MnCoPdNi [Pmmm]
functional: MACE-MPA-0 (machine-learned potential)
bulk modulus: 159 GPa

Cd4HgS5 [P3m1], -0.8% uniaxial strain along [0001]
functional: PET-OMAD-S (machine-learned potential)
energy relative to the unstrained cell: 0.290 meV/atom
uniaxial stress, positive in tension: -0.488 GPa

zinc germanium nitride (ZnGeN2) [R3m], biaxially strained by -0.8% in the (0001) plane
functional: PET-OMAD-S (machine-learned potential)
volume: 11.4 Å³/atom
lab value: unstrained ZnGeN2 (Pna21): volume = 11.40 Å³/atom (diffraction)

BaHfGe2O7 [Imma]
functional: SevenNet-l3i5+D3(BJ) (machine-learned potential)
remark: without LO-TO splitting
top optical phonon: 828 cm-1

Ga2CS [R3m]
functional: DFT (PBEsol)
lowest optical phonon at the zone centre (negative if imaginary): 98.29 cm⁻¹

PdCo2B [Pnma], at the lattice parameters of FeCo2B
functional: DFT (PBEsol)
net moment: 0.52 μB/atom

GdV2Ge2 [I4/mmm]
functional: DFT (PBE)
density of states within about 0.2 eV of the Fermi level: 0.421 states/eV per atom
spin polarisation near the Fermi level: 7.85 %
largest spin moment on one atom: 6.826 μB

α-quartz silica [P3221], uniaxial [0001] strain of +2%
functional: DFT (PBEsol)
calculated band gap: 5.66 eV
lab value: unstrained SiO2 (hexagonal, P3121): band gap = 8.9 eV (direct)

ordered Sn0.125Ge0.875Se [Cm]
functional: rVV10
lattice constant a: 9.006 Å
lattice constant b: 7.971 Å
lattice constant c: 11.38 Å
density: 5.119 g/cm³
mean distance to the nearest neighbour: 2.625 Å
β of the conventional cell: 90.20 °

WSeTe, atomically thin sheet, biaxial strain ε∥ = +1%
functional: HSE06 hybrid DFT
calculated smallest direct gap: 1.839 eV

ordered KSn0.5Ge0.5Cl3 [Pm], biaxially strained by -1.5% in the (100) plane
functional: HSE06@PBE
calculated smallest direct gap: 3.998 eV

ordered InGa0.5Al0.5S3 [R3], R3-ordered, unlike-pair fraction 75%
functional: DFT (PBEsol)
lattice constant a: 6.340 Å
lattice constant c: 16.96 Å
density: 4.377 g/cm³
mean distance to the nearest neighbour: 2.445 Å

La2Mn2N3Cl3 [P-6m2]
functional: r2SCAN meta-GGA
remark: doubtful: it includes the strain energy of another functional's geometry
energy of formation: -1.19 eV/atom

selenium (Se) [Pbam]
functional: DFT-LDA
volume: 22.4 Å³/atom
lab value: Se (P21/c): volume = 30.28 Å³/atom (diffraction)

ordered In0.5Al0.5N [I-42d]
functional: MACE-MPA-0+D3(BJ) (machine-learned potential)
volume: 12.6 Å³/atom

TiNiSi4 [Amm2], pressurized to 8 GPa
functional: r2SCAN meta-GGA
volume: 12.5 Å³/atom